First-principles data

- RuCo5 (space group P-3m1), -2.4% biaxial strain in the (0001) plane: DFT-PBE unit cell dimension a 2.505 Å, cell length c 24.55 Å, mass density 9.849 g/cm³, average nearest-neighbour interatomic distance 2.474 Å, distance from ruthenium to the closest atom in its first coordination shell 2.505 Å, d_max from Ru to its first coordination shell 2.671 Å
- CuSbTe2 (space group R-3m): DFT-r2SCAN mass density 7.136 g/cm³, average nearest-neighbour interatomic distance 2.889 Å, unit cell dimension a 4.171 Å, cell length c 20.41 Å, mean bond length between the Sb site and its 6 nearest neighbours 3.083 Å
- La2RuAlO6 (space group Fm-3m): DFT-PBEsol atomic volume 11.4 Å³ per atom
- FeCl2 (space group R-3m), +1.5% biaxial strain in the (0001) plane, other dimensions held: rev-vdW-DF2 electronic density of states near the Fermi level (within about 0.2 eV) 0.874 states/eV per atom, average band velocity magnitude at EF 1.380 10⁵ m/s, spin polarization around the Fermi energy -100 %, max. atomic spin moment ms 3.506 Bohr magnetons, total energy per atom referenced to zero strain 2.106 meV/atom, mean in-plane stress σ∥ (positive = tensile) 1.348 GPa; vs experimental value: unstrained FeCl2 (hexagonal, R-3m): ordered moment = 4.4 μB (for Fe, neutron diffraction)
- InMn2AlSn2 (space group P4mm), alternating spin-up and spin-down (100) planes: DFT-PBE magnetic moment 0.00 μB per atom
- Al2SeS (space group R3m): r²SCAN+D3(BJ) calculated smallest direct gap 2.939 eV
- In2Ga2Sb3As (space group R3m): PET-OMat-S (machine-learned potential) elastic stiffness coefficient c44 20.21 GPa, Poisson's ratio from the Hill-averaged bulk and shear moduli 0.270, Vickers hardness (empirical model) 3.460 GPa, longitudinal acoustic velocity (polycrystalline average) 3.695 km s⁻¹, S-wave velocity of the polycrystalline material 2.074 km s⁻¹, ΘD (elastic) 217.5 K
- WTiV2O8 (space group Pm), +5.4% shear strain between [010] and [001]: RPBE electronic density of states near the Fermi level (within about 0.4 eV) 0.369 states/eV per atom, spin polarization around the Fermi energy 75.28 %, max. atomic spin moment ms 1.553 Bohr magnetons
- Ag2TlCrF6 (space group P4/mnc): PBE+U atomic volume 16.7 Å³ per atom
- AlSb (space group F-43m), -2.4% uniaxial strain along [110], other dimensions held: GW (G₀W₀@PBE) calculated E_gap 1.52 eV; vs experimental value: unstrained AlSb (F-43m): band gap = 1.6 eV
- B20 cobalt monosilicide, +1.5% biaxial (111) strain at constant perpendicular cell length: DFT-PBE lowest zone-centre optic mode frequency (negative when imaginary) 168.8 cm^-1
- Mo3Si3C5 (space group Cm): DFT-PBEsol electronic density of states near the Fermi level (within about 0.4 eV) 0.318 states/eV per atom
- SrHgAsBr (space group Pmm2): PET-MAD-S 1.6 (machine-learned potential) shear modulus (VRH average) 8.37 GPa, Hill Young's modulus EH 22.07 GPa, Poisson's ratio from the Hill-averaged bulk and shear moduli 0.318, longitudinal acoustic velocity (polycrystalline average) 2.312 km s⁻¹, S-wave velocity of the polycrystalline material 1.195 km s⁻¹, ΘD (elastic) 126.3 K
- α-lithium aluminate (space group R-3m), +1% (0001) biaxial strain: rigid-ion Morse (force field) (remark: without LO-TO splitting) highest-frequency Γ mode without LO–TO splitting 837 cm^-1
- CaCuOS (space group Cmcm): MACE-MPA-0 (machine-learned potential) (remark: doubtful: it relaxed to a cell whose proportions differ from the given one's by over 8%) atomic volume 15.7 Å³ per atom
- Cd2Hg2STe3 (space group Pm), -2.4% (100) biaxial strain: DFT-PBEsol d_max from Hg to its first coordination shell 2.820 Å, strain component in the direction normal to (100) 3.345 %